{"formula": "In4P3As", "sg": "No. 156", "case": "under uniaxial strain of +0.8% in the [0001] direction", "xc": "PBEsol", "remark": "without LO-TO splitting", "highest-frequency Γ mode without LO–TO splitting [cm⁻¹]": 323}
{"formula": "RuCu2Ag", "sg": "F-43m", "xc": "PET-OMat-S (machine-learned potential)", "remark": "without LO-TO splitting", "highest-frequency Γ mode without LO–TO splitting [cm⁻¹]": 198}
{"formula": "BaRh2GaAs", "sg": "No. 107", "case": "+1% biaxial strain in (100), no Poisson relaxation", "xc": "PBEsol", "remark": "without LO-TO splitting", "highest-frequency Γ mode without LO–TO splitting [cm⁻¹]": 261}
{"formula": "La2YO3", "sg": "No. 164", "xc": "GAM", "remark": "without LO-TO splitting", "highest-frequency Γ mode without LO–TO splitting [cm⁻¹]": 337}
{"formula": "L10 manganese aluminum", "case": "+1% strain along [100], no Poisson relaxation", "xc": "PBEsol", "remark": "without LO-TO splitting", "highest-frequency Γ mode without LO–TO splitting [cm⁻¹]": 338}
{"formula": "B19 MoRh", "case": "+4.5% shear deformation between [100] and [001]", "xc": "PET-MAD-S 1.6 (machine-learned potential)", "remark": "without LO-TO splitting", "highest-frequency Γ mode without LO–TO splitting [cm⁻¹]": 226}
{"formula": "Au2Al2S2TeSe", "sg": "No. 1", "xc": "PBEsol", "remark": "without LO-TO splitting", "highest-frequency Γ mode without LO–TO splitting [cm⁻¹]": 420}
{"formula": "GeBi2Te4", "sg": "R-3m", "case": "-1.5% uniaxial strain along [0001]", "xc": "optPBE-vdW", "remark": "without LO-TO splitting", "highest-frequency Γ mode without LO–TO splitting [cm⁻¹]": 142, "experiment": "unstrained GeBi2Te4 (R-3m): highest zone-centre phonon 159.8 cm⁻¹ (single crystal, 4 K, Raman scattering)"}